* KO3Ta (R-3): PET-OMat-S (machine-learned potential) atomic volume 15.8 Å³ per atom; vs experiment: KO3Ta (Pm-3m): volume = 12.69 Å³/atom (298 K, diffraction)
* Li2CdZnAs2 (R3m): PET-MAD-S 1.6 (machine-learned potential) atomic volume 18.9 Å³ per atom
* TlInCd2F4Cl2 (I4mm), at 1 GPa: HSE06 atomic volume 21.3 Å³ per atom
* Cr2MoSi (Ama2): MACE-MPA-0 (machine-learned potential) atomic volume 12.6 Å³ per atom
* Al3As5B2 (I-4m2): PET-MAD-S 1.6 (machine-learned potential) atomic volume 19.0 Å³ per atom
* Ba2MnO6Zr (Fm-3m): PBEsol+U (remark: not the ground state) atomic volume 13.0 Å³ per atom
* Al2GaN3 (I-4m2), external pressure of 3 GPa: r²SCAN atomic volume 10.6 Å³ per atom
* Ge2Ir3Ni3Si (P-62m): SG4 atomic volume 12.6 Å³ per atom
* IrNiPb4 (P4/mmm): PBEsol atomic volume 23.3 Å³ per atom
* Ga5N4Sb (R3m): PBEsol atomic volume 14.2 Å³ per atom
* MoSi2-type AlAu2, (001) biaxial strain, ε = -0.5%: PBEsol atomic volume 16.1 Å³ per atom
* CdMg3Se4 (R-3m): PET-OMAD-S (machine-learned potential) atomic volume 20.8 Å³ per atom
* LiLu2NbO6 (R3): BLYP atomic volume 13.7 Å³ per atom
* AlAs4B2Ga (Amm2): LDA atomic volume 17.6 Å³ per atom
* CsRbThSrS4 (P2/m): HSE06 atomic volume 31.5 Å³ per atom
* LaNiP (I41md): r²SCAN atomic volume 19.1 Å³ per atom